Calculated properties

Compound  Symmetry  System  Functional  Remark  Highest zone-center phonon frequency [cm-1]  observed
ordered In1.5Al0.5Se3  #146  -  r²SCAN  without LO-TO splitting  253  -
Al3ZnLa  #119  -  MACE-MPA-0 (machine-learned potential)  without LO-TO splitting  357  -
Mo7Ta  #123  -  EAM (force field)  without LO-TO splitting  278  -
YLa3S4  #65  -  PET-OMAD-S (machine-learned potential)  without LO-TO splitting  284  -
Zn5Cd2S4Se3  #160  -  Stillinger-Weber (force field)  without LO-TO splitting  450  -
Cu2SrTe2  #139  -  optPBE-vdW  without LO-TO splitting  133  -
chalcopyrite ZnSiN2  -  +3% biaxial strain in the (110) plane, other dimensions held  r²SCAN  without LO-TO splitting  838  -
PdPt3  #139  +3% biaxial strain in the (001) plane  PBEsol  without LO-TO splitting  204  -
AuLa2LiO2Te2  #115  +1.5% biaxial strain in the (001) plane  r²SCAN+D3(BJ)  without LO-TO splitting  402  -
GaAl3BAs5  R3m  -  GFN1-xTB (tight binding)  without LO-TO splitting  593  -
Sn5Ge3Si2  R3m  -  SevenNet-0 (machine-learned potential)  without LO-TO splitting  319  -
Pt2ZrS2Te4  #156  +0.75% biaxial strain in the (0001) plane  r²SCAN+rVV10  without LO-TO splitting  295  -
CuSn  P21/m  -  r²SCAN  without LO-TO splitting  198  -
Sn2Ag  #225  +1.6% biaxial strain in the (111) plane, other dimensions held  HSE06  without LO-TO splitting  110  -
Mn2As  #129  +3% uniaxial strain along [100]  PBEsol  without LO-TO splitting  332  -
SnGe3Si6  Imm2  -3% biaxial strain in the (100) plane  GFN1-xTB (tight binding)  without LO-TO splitting  467  -
VNa2KO4  #121  at 5 GPa  r²SCAN  without LO-TO splitting  851  -
MnRh2Al3  P4/mmm  +0.75% biaxial strain in the (001) plane  r²SCAN  without LO-TO splitting  395  -
Pb2HgI4  #12  -  rev-vdW-DF2  without LO-TO splitting  113  -
ZrTiGe2O8  Immm  at 5 GPa  r²SCAN  without LO-TO splitting  858  -
SnCa6Se2S6  #225  -  r²SCAN  without LO-TO splitting  297  -
RuB2  Pmmn  +0.5% biaxial strain in the (100) plane  MACE-MPA-0 (machine-learned potential)  without LO-TO splitting  677  -
Cu2TaW  #187  -  PBEsol  without LO-TO splitting  223  -
KN3  P4/mmm  -  r²SCAN  without LO-TO splitting  2235  KN3 (I4/mcm): highest zone-centre phonon 2030 cm⁻¹ (powder, IR spectroscopy)
Zr5Ru3  P4/mmm  -2.25% uniaxial strain along [110], other dimensions held  PBEsol  without LO-TO splitting  252  -
IrFe3  #223  -  PBEsol  without LO-TO splitting  302  -
TiSi2C3  #25  -  PET-MAD-S 1.6 (machine-learned potential)  without LO-TO splitting  854  -
PtCo4Hf  #216  -  PBEsol  without LO-TO splitting  343  -
Cd3ZnSSe2Te  #8  +2% uniaxial strain along [010]  PET-OMat-S (machine-learned potential)  without LO-TO splitting  248  -
rock-salt SnSe  -  -4.5% uniaxial strain along [111]  LDA  without LO-TO splitting  71  -
CdPt3  #221  on the lattice of Pt3Ag  PBEsol  doubtful: differences from other cells or methods may come from unequal k-meshes, smearings or other settings; without LO-TO splitting  211  -
Cd2Mn2SeTe3  P3m1  -  r²SCAN  not the ground state; without LO-TO splitting  200  -